First-principles data

compound	symmetry	case	functional	remark	result	measured
hexagonal HfMoN2(11-20)	#187	7.2 Å film	GGA-PBEsol	-	surface formation energy 1.4 J m-2	-
TiTaSi4	Amm2	neutral Ta-on-Ti antisite, 30-atom cell, from the pure elements	MACE-MPA-0 (machine-learned potential)	-	ΔE_f 0.6 eV	-
trigonal Be2YNbSi2(11-20)	#164	7.5 Å film	r²SCAN	-	surface formation energy 1.7 J m-2	-
AlSb	F-43m	(110) surface, 4.4 Å film	LDA	-	valence band maximum below the vacuum level 5.3 eV	ionisation energy 5.22 eV ((110) face)
trigonal Ba2TiNbS6	#164	-	LDA	-	E_f -1.8 eV/atom	-
orthorhombic InSc3N4	#25	-	LDA	-	calculated VBM–CBM gap 1.3 eV	-
orthorhombic MnSeO3 (manganese selenite)	#62	(100) face, 12.0 Å film	r²SCAN	not the ground state	surface formation energy 0.6 J m-2	-
TiRuO4	P-421m	(100) surface, 9.3 Å film	r²SCAN	-	work function 6.5 eV	-